{"compound": "ordered Ba₀.₅Sr₀.₅ZrO₃", "space_group": "Cmcm", "system": "biaxially strained by +1.6% in the (001) plane, cell otherwise fixed", "method": "PBEsol", "computed bandgap [eV]": 3.28}
{"compound": "ordered Sn₀.₂Si₀.₈C", "space_group": "Cm", "method": "PBEsol", "volume per atom [Å3/atom]": 11.3}
{"compound": "L12 scandium trialuminide", "method": "optB86b-vdW", "volume per atom [Å3/atom]": 17.1}
{"compound": "tin(IV) oxide", "space_group": "P4₂/nmc", "system": "under 2 GPa", "method": "PBE", "volume per atom [Å3/atom]": 11.7, "experiment": "SnO2 (P42/mnm) at ambient pressure: volume 11.92 Å³/atom (diffraction)"}
{"compound": "6H-carborundum", "space_group": "P6₃mc", "system": "under biaxial strain of -1% in the (0001) plane", "method": "PBEsol", "remark": "doubtful: the result may have an error that comes from the set-up or the analysis", "electron band mass [m0]": 0.63, "experiment": "unstrained SiC (6H, P63mc): electron mass 0.61 m_e"}
{"compound": "Nb₂CuCo", "space_group": "P4/mmm", "system": "under uniaxial strain of -2% in the [110] direction", "method": "PBE", "electronic density of states near the Fermi level (within about 0.4 eV) [states/eV per atom]": 0.960, "largest local spin magnetic moment μ_spin [Bohr magnetons]": 0.681, "ΔE vs. the undeformed cell [meV atom⁻¹]": 0.631, "uniaxial stress σ (positive in tension) [GPa]": -0.691}
{"compound": "ordered BeS₀.₈Se₀.₂", "space_group": "I-4m2", "method": "PBEsol", "single-crystal elastic constant C13 [GPa]": 62.77, "single-crystal elastic constant C33 [GPa]": 152.6, "single-crystal elastic constant C44 [GPa]": 78.87, "νH": 0.223, "polycrystalline P-wave velocity [km s⁻¹]": 7.889, "transverse acoustic velocity vT in polycrystalline form [km s⁻¹]": 4.710}
{"compound": "MgCd₂STe₂", "space_group": "Imm2", "method": "LDA", "volume per atom [Å3/atom]": 28.9}
{"compound": "Ga2BAs3", "space_group": "P3m1", "system": "at 0.5 GPa", "method": "r²SCAN", "volume per atom [Å3/atom]": 19.6}
{"compound": "HfZrTi2O8", "space_group": "P-4m2", "system": "-1.6% biaxial strain in the (110) plane", "method": "PBEsol", "lowest optical-branch frequency at the BZ center (negative for an imaginary mode) [cm-1]": -129.8, "mean electronic dielectric constant ε∞": 5.520, "long-wavelength index of refraction (isotropic average)": 2.349}
{"compound": "mercury monobromide", "space_group": "Fm-3m", "method": "rSCAN", "remark": "doubtful: it includes the strain energy of another functional's geometry", "E − E(I4/mmm) [meV atom⁻¹]": 300.6}
{"compound": "TaWRu2Co2", "space_group": "Imm2", "method": "PBEsol", "volume per atom [Å3/atom]": 13.4}
{"compound": "ordered In₀.₅Ga₀.₅P₀.₅As₀.₅", "space_group": "P3m1", "system": "under uniaxial strain of -3% in the [0001] direction", "method": "PBE+D3(BJ)", "remark": "without LO-TO splitting", "ω_max(Γ) [cm-1]": 361}
{"compound": "W₃Ag", "space_group": "P2/m", "method": "EAM (force field)", "B0 [GPa]": 249}
{"compound": "LaScPb", "space_group": "I4/mmm", "method": "r²SCAN", "lowest optical-branch frequency at the BZ center (negative for an imaginary mode) [cm-1]": 54.98}
{"compound": "Nb₄ZrN₅", "space_group": "R-3m", "system": "with the lattice vectors of Hf₄ZrN₅", "method": "PBEsol", "average nearest-neighbor distance ⟨dNN⟩ [Å]": 2.243, "mean distance between the niobium site and the 6 closest atoms [Å]": 2.245}
{"compound": "ordered GaTe₀.₅Se₀.₅", "space_group": "R3m", "system": "under biaxial strain of +2% in the (0001) plane", "method": "PBE+D3(BJ)", "a-axis lattice constant [Å]": 4.017, "lattice parameter c [Å]": 23.91, "crystal density [g/cc]": 5.159, "average nearest-neighbor distance ⟨dNN⟩ [Å]": 2.526, "shortest Te nearest-neighbour distance [Å]": 2.657, "maximum first-shell bond length around tellurium [Å]": 2.657}
{"compound": "ordered Hf₀.₅Zr₀.₂₅Ti₀.₂₅Si", "space_group": "Pm", "method": "r²SCAN", "shortest Si nearest-neighbour distance [Å]": 2.429, "maximum first-shell bond length around silicon [Å]": 2.905}
{"compound": "HfMoN₂", "space_group": "P-6m2", "system": "under uniaxial strain of -0.8% in the [1-100] direction", "method": "PBEsol", "electronic density of states near the Fermi level (within about 0.2 eV) [states/eV per atom]": 0.428, "ΔE vs. the undeformed cell [meV atom⁻¹]": 0.422, "uniaxial stress σ (positive in tension) [GPa]": -1.220}
{"compound": "B1 lead monoselenide", "method": "PBEsol", "crystal density [g/cc]": 8.402, "average nearest-neighbor distance ⟨dNN⟩ [Å]": 3.047, "a-axis lattice constant [Å]": 6.093, "mean distance between the lead site and the 6 closest atoms [Å]": 3.047, "experiment": "density 8.274 g/cm³ (NaCl type, 300 K), a = 6.125 Å (cubic)"}
{"compound": "ruthenium(IV) sulfide", "space_group": "Pnnm", "method": "LDA", "computed direct band gap [eV]": 1.546, "experiment": "RuS2 (Pa-3): smallest direct gap 1.85 eV"}
{"compound": "TaVS₅", "space_group": "I4mm", "method": "PBEsol", "electronic density of states near the Fermi level (within about 0.2 eV) [states/eV per atom]": 0.594}
{"compound": "strontium zirconium trioxide", "space_group": "Pnma", "system": "under uniaxial strain of -0.75% in the [010] direction", "method": "PBEsol", "volume per atom [Å3/atom]": 13.6, "experiment": "unstrained SrZrO3 (Pnma): volume 13.79 Å³/atom (diffraction)"}
{"compound": "Si₆GeC₅", "space_group": "P31m", "system": "+3% strain along the [11-20] axis, no transverse cell relaxation", "method": "r²SCAN", "electron band mass [m0]": 0.32}